First-principles data

| crystal | symmetry | system | theory | remark | volume per atom [A^3/atom] | expt. |
|---|---|---|---|---|---|---|
| tetragonal Ag2AlBS4 | I-4 | +1.5% (001) biaxial strain | GGA-PBEsol | - | 18.3 | - |
| trigonal W2MoGeC4 | P3m1 | -0.5% (11-20) biaxial strain | HSE03 | - | 12.4 | - |
| cubic H | Pa-3 | under 4 GPa | rVV10 | doubtful: two programs disagree under rVV10 | 6.2 | - |
| rhombohedral Ga7P5As2 | R3m | - | SevenNet-l3i5+D3(BJ) (machine-learned potential) | - | 20.8 | - |
| monoclinic SiAs | - | under 6 GPa | r2SCAN+D3(BJ) | - | 19.7 | - |
| trigonal Ca3Bi2 | P-3m1 | - | SevenNet-0 (machine-learned potential) | - | 35.5 | - |
| monoclinic MoVSi2 | P2/m | - | TM | - | 13.4 | - |
| trigonal Mo2SSeTe2 | P3m1 | - | DFT-LDA | - | 20.9 | - |
| CsN2 | I4/mmm | - | HSE | - | 26.6 | - |
| trigonal Pb4Si3C | P3m1 | - | GGA-PBEsol | - | 26.7 | - |
| monoclinic BaLaS2 | C2/m | - | PET-OMAD-S (machine-learned potential) | - | 27.4 | - |
| rhombohedral NaSbTe2 | R-3m | - | HSE | - | 31.5 | - |
| trigonal NaLiSrSe2 | P3m1 | - | AM05 | - | 25.7 | - |
| orthorhombic AgHg2GaSe2S2 | Fmm2 | - | GGA-PBEsol | - | 24.7 | - |
| orthorhombic TiTaNi2Al4 | Pmm2 | -3% strain applied along the [001] axis | GGA-PBEsol | - | 14.1 | - |
| HfTi2O | Cmmm | - | DFT-LDA | - | 13.7 | - |
| rhombohedral In3Al2Sb2As3 | R3m | - | N12 | - | 28.2 | - |
| trigonal Ge6SSe4Te | P3m1 | - | GGA-PBEsol | - | 22.2 | - |
| rhombohedral CuZnSn2O6 | R3 | - | GGA-PBEsol | - | 11.3 | - |
| Mo2TiSi3 | Amm2 | - | MS-PBEl | - | 14.3 | - |
| orthorhombic HfTi2V6Mn3 | Immm | -1.2% (001) biaxial strain | PET-OMat-S (machine-learned potential) | - | 13.6 | - |
| Ti2Nb3CN4 | P-6m2 | - | r²SCAN | - | 10.6 | - |
| LaScCu2 | Fm-3m | - | TPSS | - | 20.7 | - |
| rhombohedral LaCuS2 | R-3m | - | r²SCAN | - | 29.5 | LaCuS2 (P21/c): volume 20.86 Å³/atom (diffraction) |